Computed values

1. BaPt₃Ge₂ (P6/mmm): DFT-r2SCAN bulk modulus 121 GPa
2. BiSb₃ (P2₁/m): DFT-r2SCAN bulk modulus 31 GPa
3. MgSn₂WO₆ (R3): DFT-r2SCAN bulk modulus 28 GPa
4. TiWCl₆ (P3̄1m): r²SCAN+U+rVV10 bulk modulus 16 GPa
5. MgMn3N (Pm-3m): DFT-r2SCAN bulk modulus 112 GPa
6. Sr2WO5 (P212121): r²SCAN+U bulk modulus 95 GPa
7. BaS7 (C2): DFT-r2SCAN bulk modulus 14 GPa
8. Pd₃As₂Se (P6₃/mmc): DFT-r2SCAN bulk modulus 128 GPa
9. rock-salt ScO: DFT-r2SCAN bulk modulus 193 GPa
10. La₇AcO₈Te₂Se₂ (Amm2): r²SCAN+rVV10 bulk modulus 75 GPa
11. SbAsSe₂S (P2₁/c): r²SCAN+rVV10 bulk modulus 20 GPa
12. Sc₂Si₄O₁₁ (C222₁): DFT-r2SCAN bulk modulus 118 GPa
13. Mg₃TaO₂N₂ (P4/mmm): DFT-r2SCAN bulk modulus 217 GPa
14. BONH2 (Pna21): DFT-r2SCAN bulk modulus 83 GPa
15. ScVO₃ (Pnma): r²SCAN+U bulk modulus 202 GPa
16. ZrNb2WO10 (P1): DFT-r2SCAN bulk modulus 120 GPa
17. KNaCu₆S₄ (Cm): r²SCAN+rVV10 bulk modulus 54 GPa
18. CuPtF₄ (P1̄): r²SCAN+U bulk modulus 55 GPa
19. Hf₂Te (C2/m): DFT-r2SCAN bulk modulus 85 GPa
20. Mg₃Al₄C₄S (P6₃/mmc): DFT-r2SCAN bulk modulus 130 GPa
21. Sc₃PS₂ (Immm): DFT-r2SCAN bulk modulus 103 GPa
22. SnTe (Pnma): r²SCAN+rVV10 bulk modulus 26 GPa; vs measured: SnTe (Fm-3m): bulk modulus = 37.8 GPa (isotropic average of measured elastic constants)
23. PdBi₄ (P4/mmm): r²SCAN+rVV10 bulk modulus 49 GPa
24. ordered Mg₀.₇₅Cd₀.₂₅Sb₂ (C222): r²SCAN+rVV10 bulk modulus 36 GPa
25. Y₃CS (C2): DFT-PBEsol bulk modulus 83 GPa
26. pyrite-type ZnSe2 (Pa-3): DFT-r2SCAN bulk modulus 66 GPa
27. WSi₂ (Cccm): DFT-r2SCAN bulk modulus 236 GPa; vs measured: WSi2 (I4/mmm): bulk modulus = 222 GPa
28. CaY₂O₄ (Fd3̄m): DFT-r2SCAN bulk modulus 120 GPa
29. Sr₃LaO₄ (Pm3̄m): DFT-PBEsol bulk modulus 107 GPa
30. La₂Cu₃Si₅ (P4mm): DFT-PBEsol bulk modulus 111 GPa
31. Mg₄Pd₅Sn₄ (P4̄3m): DFT-PBEsol bulk modulus 97 GPa
32. Ga₇BN₈ (Cm): DFT-r2SCAN bulk modulus 209 GPa